First-principles data

According to MACE-MPA-0+D3(BJ) (machine-learned potential), hexagonal Al2InGaO6 [P-6m2, #187] has an elastic stiffness coefficient c11 of 260.3 GPa, an elastic stiffness coefficient c12 of 264.8 GPa, an elastic stiffness coefficient c13 of 84.05 GPa, an elastic stiffness coefficient c33 of 268.7 GPa and an elastic stiffness coefficient c44 of 78.39 GPa.

At the MACE-MPA-0 (machine-learned potential) level, cubic Ni2CuAg [F-43m, #216] shows an elastic stiffness coefficient c11 of 122.9 GPa, an elastic stiffness coefficient c12 of 141.1 GPa and an elastic stiffness coefficient c44 of 78.39 GPa.

At the PET-OMat-S (machine-learned potential) level, HfGe5N8 [I-4] shows an elastic stiffness coefficient c11 of 185.2 GPa, an elastic stiffness coefficient c12 of 189.5 GPa, an elastic stiffness coefficient c13 of 133.7 GPa, an elastic stiffness coefficient c33 of 199.2 GPa and an elastic stiffness coefficient c44 of 94.74 GPa.

At the MACE-MPA-0 (machine-learned potential) level, cubic zirconium dihydride (ZrH2) [Fm-3m, #225] (on the lattice of TiH2) shows an elastic stiffness coefficient c11 of 330.2 GPa, an elastic stiffness coefficient c12 of 359.1 GPa and an elastic stiffness coefficient c44 of 18.35 GPa.

According to MACE-MPA-0 (machine-learned potential), rhombohedral AgYO2 [R-3m, #166] (remark: doubtful: the cell is unstable against strain in DFT) has an elastic stiffness coefficient c11 of 201.3 GPa, an elastic stiffness coefficient c12 of 96.96 GPa, an elastic stiffness coefficient c13 of 76.43 GPa, an elastic stiffness coefficient c33 of 127.6 GPa and an elastic stiffness coefficient c44 of -7.92 GPa.

According to MACE-MPA-0 (machine-learned potential), tetragonal NbZrO4 [P-4m2, #115] has an elastic stiffness coefficient c11 of 314.8 GPa, an elastic stiffness coefficient c12 of 225.0 GPa, an elastic stiffness coefficient c13 of 83.52 GPa, an elastic stiffness coefficient c33 of 280.5 GPa and an elastic stiffness coefficient c44 of -35.85 GPa.

According to r2SCAN meta-GGA, cubic ruthenium (Ru) [Im-3m, #229] (remark: doubtful: the cell is unstable against strain in DFT) has an elastic stiffness coefficient c11 of 60.85 GPa, an elastic stiffness coefficient c12 of 431.4 GPa and an elastic stiffness coefficient c44 of 186.6 GPa.

According to PET-OMAD-S (machine-learned potential), rhombohedral Ag3CuBr4 [R-3m, #166] has an elastic stiffness coefficient c11 of 43.50 GPa, an elastic stiffness coefficient c12 of 64.48 GPa, an elastic stiffness coefficient c13 of 48.90 GPa, an elastic stiffness coefficient c33 of 72.74 GPa and an elastic stiffness coefficient c44 of 13.87 GPa.

According to PET-OMat-S (machine-learned potential), cubic MgAuZn2 [Fm-3m, #225] has an elastic stiffness coefficient c11 of 70.12 GPa, an elastic stiffness coefficient c12 of 91.24 GPa and an elastic stiffness coefficient c44 of 53.94 GPa.

At the PET-MAD-S 1.6 (machine-learned potential) level, ZrSnS4 [P-4m2] shows an elastic stiffness coefficient c11 of 73.56 GPa, an elastic stiffness coefficient c12 of 132.9 GPa, an elastic stiffness coefficient c13 of 42.07 GPa, an elastic stiffness coefficient c33 of 73.27 GPa and an elastic stiffness coefficient c44 of -28.05 GPa.

According to rev-vdW-DF2, tetragonal lead(II) oxide has an elastic stiffness coefficient c11 of 64.99 GPa, an elastic stiffness coefficient c12 of 64.88 GPa, an elastic stiffness coefficient c13 of 15.40 GPa, an elastic stiffness coefficient c33 of 19.15 GPa and an elastic stiffness coefficient c44 of 16.75 GPa.

According to PET-MAD-S 1.6 (machine-learned potential), trigonal Ba2HfZrTe6 [P-3m1, #164] has an elastic stiffness coefficient c11 of 55.71 GPa, an elastic stiffness coefficient c12 of 31.80 GPa, an elastic stiffness coefficient c13 of 16.97 GPa, an elastic stiffness coefficient c33 of 59.41 GPa and an elastic stiffness coefficient c44 of -17.42 GPa.

According to DFT (PBE), tetragonal La4InSnPb4 [P4/m, #83] (remark: doubtful: the cell is unstable against strain in DFT) has an elastic stiffness coefficient c11 of 30.31 GPa, an elastic stiffness coefficient c12 of 69.43 GPa, an elastic stiffness coefficient c13 of 37.21 GPa, an elastic stiffness coefficient c33 of 80.20 GPa and an elastic stiffness coefficient c44 of 26.43 GPa.

According to DFT (PBE), tetragonal titanium dioxide (TiO2) [P42/nmc, #137] (remark: doubtful: the cell is unstable against strain in DFT) has an elastic stiffness coefficient c11 of 204.9 GPa, an elastic stiffness coefficient c12 of 355.7 GPa, an elastic stiffness coefficient c13 of 55.45 GPa, an elastic stiffness coefficient c33 of 117.5 GPa and an elastic stiffness coefficient c44 of -136.4 GPa.

At the MACE-MPA-0+D3(BJ) (machine-learned potential) level, trigonal InYO3 [P3m1, #156] (remark: doubtful: the cell is unstable against strain in DFT) shows an elastic stiffness coefficient c11 of 218.3 GPa, an elastic stiffness coefficient c12 of 169.4 GPa, an elastic stiffness coefficient c13 of 113.0 GPa, an elastic stiffness coefficient c33 of 189.3 GPa and an elastic stiffness coefficient c44 of 64.53 GPa.

At the GFN1-xTB (tight binding) level, bct Sn [I4/mmm] shows an elastic stiffness coefficient c11 of 127.8 GPa, an elastic stiffness coefficient c12 of 171.5 GPa, an elastic stiffness coefficient c13 of 155.2 GPa, an elastic stiffness coefficient c33 of 278.2 GPa and an elastic stiffness coefficient c44 of 117.2 GPa.

At the PET-OMat-S (machine-learned potential) level, SrCoAsO2 [P4/mmm] shows an elastic stiffness coefficient c11 of 103.7 GPa, an elastic stiffness coefficient c12 of 105.8 GPa, an elastic stiffness coefficient c13 of 38.80 GPa, an elastic stiffness coefficient c33 of 155.3 GPa and an elastic stiffness coefficient c44 of -34.37 GPa.

According to PET-MAD-S 1.6 (machine-learned potential), tetragonal Cu2FCl [P4/mmm, #123] has an elastic stiffness coefficient c11 of 72.05 GPa, an elastic stiffness coefficient c12 of 68.19 GPa, an elastic stiffness coefficient c13 of 72.71 GPa, an elastic stiffness coefficient c33 of 162.0 GPa and an elastic stiffness coefficient c44 of -3.45 GPa.

According to MACE-MPA-0 (machine-learned potential), V2CoAu [P4/mmm] has an elastic stiffness coefficient c11 of 186.8 GPa, an elastic stiffness coefficient c12 of 210.1 GPa, an elastic stiffness coefficient c13 of 135.2 GPa, an elastic stiffness coefficient c33 of 203.3 GPa and an elastic stiffness coefficient c44 of 59.94 GPa.

At the PET-MAD-S 1.6 (machine-learned potential) level, ScGaN2 [R-3m] (on the lattice of ScInN2) shows an elastic stiffness coefficient c11 of 256.5 GPa, an elastic stiffness coefficient c12 of 55.88 GPa, an elastic stiffness coefficient c13 of 5.13 GPa, an elastic stiffness coefficient c33 of 314.0 GPa and an elastic stiffness coefficient c44 of 20.08 GPa.

At the MACE-MPA-0 (machine-learned potential) level, CdMg2Sb2 [P-3m1] shows an elastic stiffness coefficient c11 of 51.55 GPa, an elastic stiffness coefficient c12 of 38.45 GPa, an elastic stiffness coefficient c13 of 26.40 GPa, an elastic stiffness coefficient c33 of 59.25 GPa and an elastic stiffness coefficient c44 of 4.20 GPa.

At the SevenNet-0 (machine-learned potential) level, trigonal Al6N5Sb [P3m1, #156] shows an elastic stiffness coefficient c11 of 248.3 GPa, an elastic stiffness coefficient c12 of 114.5 GPa, an elastic stiffness coefficient c13 of 55.57 GPa, an elastic stiffness coefficient c33 of 123.0 GPa and an elastic stiffness coefficient c44 of -14.80 GPa.

At the SevenNet-l3i5 (machine-learned potential) level, cubic Fe2IrGa [Fm-3m, #225] shows an elastic stiffness coefficient c11 of 147.0 GPa, an elastic stiffness coefficient c12 of 198.1 GPa and an elastic stiffness coefficient c44 of 62.95 GPa.

At the GFN1-xTB (tight binding) level, Pt [Fm-3m] shows an elastic stiffness coefficient c11 of 198.6 GPa, an elastic stiffness coefficient c12 of 188.8 GPa and an elastic stiffness coefficient c44 of -15.35 GPa. Experimentally, Pt (Fm-3m) has a C11 of 346.7 GPa (cubic, single crystal), a C12 of 245.8 GPa (single crystal, 300 K, inelastic X-ray scattering) and a C44 of 76 GPa (fcc).